Simulation summary

crystal & symmetry & case & experimental value & method & remark & result \\
\hline
Au3 Cu7 & #12 & +2.4% uniaxial strain along [100], other dimensions held & - & DFT-r2SCAN & - & calculated bandgap energy 0.0 eV \\
Ca6 In2 O1 & #225 & -1% biaxial strain in the (110) plane & - & PBEsol+D3(BJ) & - & mean density of states in a window of roughly ±0.2 eV centred on E$_{F}$ 1.061 states/eV per atom \\
Kr & #229 & at 2 GPa & - & DFT-r2SCAN & doubtful & hole conductivity effective mass (directional harmonic mean) 1.519 m0 \\
Cs2HgSe2 & C2/m & +1.2% biaxial strain in the (001) plane & unstrained Cs2HgSe2 (Pbam): optical gap = 2.9 eV (powder, diffuse reflectance onset) & DFT-HSE06 & - & calculated bandgap energy 2.6 eV \\
ZrTi5Fe4Cu2 & I4/mmm & - & - & DFT-r2SCAN & - & lattice constant a 4.229 Å; lattice constant c 18.45 Å; ρ 6.853 g/cm3; mean nearest-neighbor separation 2.576 Å \\
Co1 Ni3 & #129 & - & Co1 Ni3 (Fm-3m): saturation moment per atom = 0.9 μB (extrapolated to 0 K and infinite field, magnetic induction) & PBEsol+SOC & - & total magnetic moment per atom 0.9 μ_B/atom \\
Ba2 O5 Sc2 & #55 & at 8 GPa & - & DFT-PBEsol & - & median ħω of optical transitions 8.236 eV \\
Pd1 Pt3 Se8 & #166 & - & - & HSE06+D3(BJ) & - & mean density of states in a window of roughly ±0.4 eV centred on E$_{F}$ 0.065 states/eV per atom \\